When rhombohedral La3SbSe3 (R3c) is calculated with PBEsol, the volume per atom is 26.9 Å³/atom. We ran r²SCAN on orthorhombic NaLiSi2O5 (C2221) and found that its volume per atom is 11.8 Å³/atom. We ran r2SCAN+rVV10 on monoclinic PaOF3 (P2/m) and found that its volume per atom is 21.5 Å³/atom. When triclinic Lu4Hf3O12 (P-1) is calculated with HSE06, the volume per atom is 12.7 Å³/atom. We ran PBE on cubic Cs3Sb (Pm-3m) and found that its volume per atom is 110.3 Å³/atom. We ran r2SCAN+U on monoclinic Al2CrBO6 (P21) and found that its volume per atom is 8.5 Å³/atom. When cubic HfNbBe4 (F-43m) is calculated with r²SCAN, the volume per atom is 12.3 Å³/atom. We ran r²SCAN on rhombohedral Ta7Co6 (R-3m) and found that its volume per atom is 14.1 Å³/atom. We ran r²SCAN on triclinic NdCuW2O8 (P-1) and found that its volume per atom is 13.6 Å³/atom. When orthorhombic SrHo2O4 (Pnma) is calculated with HSE06, the volume per atom is 14.4 Å³/atom. As measured, Ni3S2 (R32) has a volume of 13.50 Å³/atom (diffraction). When trigonal Ni3S2 (P3221) is calculated with r²SCAN, the volume per atom is 13.0 Å³/atom. When hexagonal RbMgH3 (P63/mmc) is calculated with r²SCAN, the volume per atom is 14.7 Å³/atom. Experimentally, TlSbTe2 (R-3m) has a volume of 32.93 Å³/atom (diffraction). We ran r2SCAN+rVV10 on triclinic TlSbTe2 (P-1) and found that its volume per atom is 34.0 Å³/atom. When tetragonal KNaCdTe2 (I-4m2) is calculated with r²SCAN, the volume per atom is 34.0 Å³/atom. In the lab, Li3RuO4 (P2/c) shows a volume of 8.96 Å³/atom (293 K, diffraction). We ran r²SCAN on monoclinic Li3RuO4 (P2/c) and found that its volume per atom is 8.9 Å³/atom. We ran r2SCAN+rVV10 on orthorhombic SrI2·H2O (Pnma) and found that its volume per atom is 22.3 Å³/atom.